Computed values

Compound, Symmetry, Case, Functional, Remark, Result, experimental value
hexagonal NaCaAl4, P63mc, -, r²SCAN, -, magnetic moment per atom 0.00 μB per atom, -
CaFeO2, P-421m, -, r2SCAN+U, -, magnetic moment per atom 0.00 μB per atom, -
tetragonal EuAu2Si2, I4/mmm, -, r²SCAN, -, V/N 19.2 A^3/atom, volume = 19.15 Å³/atom (diffraction)
orthorhombic NpPuB8, Cmmm, -, r²SCAN, -, V/N 10.3 A^3/atom, -
RbHgAs, P63/mmc, -, HSEsol, -, V/N 31.5 A^3/atom, -
orthorhombic VReB2, Amm2, -, r²SCAN, -, V/N 9.4 A^3/atom, -
Ag2BaS2, P-3m1, -, r2SCAN+rVV10, -, density 5.86 g cm⁻³; E_compound − E_competing phases 10 meV/atom; atomisation energy per atom 4.00 eV/atom, -
MgBe2O3, Cmc21, compare: mixture, BEEF-vdW against the same mixture, -, BEEF-vdW energy relative to the mixture of competing phases 41 meV/atom, -
orthorhombic Th3Al4, Immm, -, r²SCAN, -, density 7.44 g cm⁻³; E_compound − E_competing phases 15 meV/atom; atomisation energy per atom 5.01 eV/atom; electronic density of states at the Fermi level N(E_F) 0.49 per eV per atom, -
SrCaHf2O6, Pmc21, -, r²SCAN, -, density 7.31 g cm⁻³; E_compound − E_competing phases 10 meV/atom; atomisation energy per atom 7.01 eV/atom, -
tetragonal Cr2ReO6, P42/mnm, -, r2SCAN+rVV10, -, density 7.03 g cm⁻³; E_compound − E_competing phases -3 meV/atom; atomisation energy per atom 5.80 eV/atom, -
monoclinic molybdenum(V) oxide, C2/c, -, r2SCAN+U, -, V/N 15.4 A^3/atom, -
FeI3, R-3, -, r2SCAN+rVV10, -, magnetic moment per atom 0.00 μB per atom, -
AcTh2PS4, P21/c, -, HSE, -, calculated E_g^dir 1.39 eV; calculated electronic band gap E_g with SOC included 1.33 eV, -
Li5Co3O8, P2/m, -, r2SCAN+U, -, density 4.44 g cm⁻³; E_compound − E_competing phases 7 meV/atom, -
cubic Cs2TlScF6, Fm-3m, -, r2SCAN+rVV10, -, V/N 20.1 A^3/atom, -
tetragonal silver tantalate, P4/mbm, -, r2SCANh, -, heat of formation -2.25 eV/atom, -
TiNb, Cmmm, -, r²SCAN, -, density 6.59 g cm⁻³; E_compound − E_competing phases 50 meV/atom; atomisation energy per atom 5.51 eV/atom; electronic density of states at the Fermi level N(E_F) 1.23 per eV per atom, -
monoclinic MnO(SO4), C2/c, -, GGA-PBE, -, calculated VBM–CBM gap 0.37 eV, -
monoclinic TlAuTe4, P2/c, -, r2SCAN+rVV10, -, V/N 34.0 A^3/atom, -
monoclinic Ca3EuN2H2, Pm, -, r²SCAN, -, maximum magnetic moment on an individual atom 6.57 μB; magnetisation μ_0M 0.62 T; FM stabilisation energy against the most favourable competing order 2 meV per magnetic atom, -
cubic Os2MnSb, Fm-3m, -, r²SCAN, -, elastic shear modulus 109 GPa; Young's modulus of elasticity 283 GPa, -
monoclinic ordered Sr0.5Ca0.5FeO3, Cm, -, r²SCAN, the magnetic order is undecided, maximum magnetic moment on an individual atom 3.34 μB; magnetisation μ_0M 0.00 T; magnitude of the spin polarisation P at the Fermi energy 0.0 %; FM stabilisation energy against the most favourable competing order -1 meV per magnetic atom, -
Ba2FeH6, Fm-3m, -, GGA-PBE, -, magnetic moment per atom 0.00 μB per atom, -
rhombohedral Fe8As, R-3, -, r²SCAN, -, density 8.04 g cm⁻³; E_compound − E_competing phases -4 meV/atom; atomisation energy per atom 4.51 eV/atom; electronic density of states at the Fermi level N(E_F) 0.50 per eV per atom, -
hexagonal BaZnCrO4, P63, -, GGA-PBE, -, magnetic moment per atom 0.29 μB per atom, -
rhombohedral Zn2Ni3F12, R-3, -, r2SCAN+U, -, density 4.67 g cm⁻³; E_compound − E_competing phases 20 meV/atom, -
tetragonal europium diselenide, I4/mcm, -, GGA-PBE, -, magnetic moment per atom 2.32 μB per atom, "saturation moment per atom = 2.333 μB (tetragonal, single crystal, in a saturating field, 2 K, isothermal magnetisation)"
tetragonal Eu4Ti3O10, I4/mmm, -, GGA-PBE, -, density 7.02 g cm⁻³; E_compound − E_competing phases 10 meV/atom; atomisation energy per atom 6.34 eV/atom; electronic density of states at the Fermi level N(E_F) 0.70 per eV per atom, -
monoclinic KCrSn2O6, P2/m, -, r2SCAN+U, the magnetic order is undecided, magnetic moment per atom 0.00 μB per atom, -
monoclinic Ag3Mg8Al3S14, P21, -, "HSE06, on the structure from HSEsol", -, electronic contribution to the relative permittivity at the HSE06 level 4.20, -
NpAu2, P6/mmm, -, r²SCAN, -, heat of formation -0.65 eV/atom, -